Simulation summary

compound, symmetry, method, result, experimental value
aluminium monoselenide, "I4/mmm, No. 139", hybrid DFT (HSE06), volume 19.9 Å³ per atom, -
Ti2Cu3, P4/nmm, SevenNet-0 (machine-learned potential), energy of formation -0.15 eV per atom, formation enthalpy -0.09701 eV/atom (calorimetry)